Compound & Space group & System & Functional & Remark & Result & measured \\
\hline
Ge3SO6 & Cmcm & - & LDA & - & mean atomic volume 14.1 A^3/atom & - \\
bcc iron & - & - & r²SCAN & - & Debye temperature from elastic wave velocities 435.5 K & Debye temperature 470 K (compiled low-temperature limit) \\
chlorargyrite (silver(I) chloride) & - & -0.8% uniaxial deformation along [001] & B3PW91 & - & theoretical band gap 2.21 eV & unstrained AgCl (Fm-3m): band gap 3.2 eV (indirect) \\
orthorhombic germanium monosulfide & Pnma & (100)-plane biaxial strain: -1.2% & rev-vdW-DF2 & - & electron band mass 0.25 m₀ & - \\
barium strontium cadmium arsenide BaSrCd4As4 & P-3m1 & 0.5 GPa & r²SCAN & - & mean atomic volume 26.6 A^3/atom & - \\
magnesium cadmium zinc selenide Mg2Cd4ZnSe7 & R3m & - & PET-OMAD-S (machine-learned potential) & - & lowest Γ-point phonon frequency excluding acoustic modes (imaginary reported as negative) 18.67 cm^-1 & - \\
ZrHfSe2Te2 & Pm & -1% uniaxial deformation along [010] & PBE+D3(BJ) & - & electronic density of states near the Fermi level (within about 0.2 eV) 0.221 states/eV per atom; energy relative to the unstrained structure 0.720 meV/atom; σ_uniaxial (tensile > 0) -0.762 GPa & - \\
Al2InP2Sb & P3m1 & at the lattice parameters of InAl2P2As & PET-MAD-S 1.6 (machine-learned potential) & without LO-TO splitting & highest Γ-point phonon frequency 467 cm^-1 & - \\
Cu4GeSiO8 & P3m1 & - & MACE-MPA-0 (machine-learned potential) & - & mean atomic volume 11.0 A^3/atom & - \\
BaSrBi2Sb2 & Cm & - & GGA-PBE & - & electronic density of states near the Fermi level (within about 0.2 eV) 0.506 states/eV per atom & - \\
monoclinic ZrO2 & P21/c & +1.5% biaxial strain in the (001) plane & GGA-PBEsol & - & a 5.205 Å; lattice parameter b 5.291 Å; c 5.233 Å; mass density 5.771 g/cm3; average nearest-neighbor distance 2.105 Å; minimum first-shell coordination distance d_min of Zr 2.076 Å & ZrO2 (P21/c): a = 5.148, b = 5.203, c = 5.316 Å (on the paper's own axes); unstrained ZrO2 (monoclinic, P21/c): density 5.89 g/cm³ (298 K) \\
PbSnO3 & P4mm & - & GLLB-SC & - & theoretical minimum direct energy gap 3.916 eV & PbSnO3 (Fd-3m): band gap 2.8 eV (powder, UV-vis diffuse reflectance) \\
Na2Sb4O11 & R-3c & (10-10)-plane biaxial strain: +2% & r²SCAN & - & mean atomic volume 12.0 A^3/atom & - \\
gallium aluminum nitride GaAlN2 & P4/mmm & (001)-plane biaxial strain: +1.6% & WC & doubtful & half-trace of the in-plane stress tensor (compression negative) 5.926 GPa & - \\
SnGeSi2O8 & Cmm2 & - & MACE-MPA-0+D3(BJ) (machine-learned potential) & without LO-TO splitting & highest Γ-point phonon frequency 891 cm^-1 & - \\
Zr2Hf2C3N & R-3m & +2.4% (0001) biaxial strain, out-of-plane dimension fixed & GGA-PBEsol & - & electronic density of states near the Fermi level (within about 0.2 eV) 0.165 states/eV per atom; energy relative to the unstrained structure 25.71 meV/atom; half-trace of the in-plane stress tensor (compression negative) 13.52 GPa & - \\